With r2SCAN, we obtain for Sr2CuO3 in Immm (-1% biaxial strain in the (010) plane) an average volume per atom of 14.3 Å³/atom. Measurements on unstrained Sr2CuO3 (Immm) find a volume of 14.54 Å³/atom (diffraction).
With r²SCAN+SOC, we obtain for In2TaAlB8 in P6/mmm an average volume per atom of 11.3 Å³/atom.
Calculations on Hg3BeTeS3 in R3m, no. 160 with PBEsol yield an average volume per atom of 24.1 Å³/atom.
With HSE06, we obtain for WTa4 in R-3m, no. 166 an average volume per atom of 17.6 Å³/atom.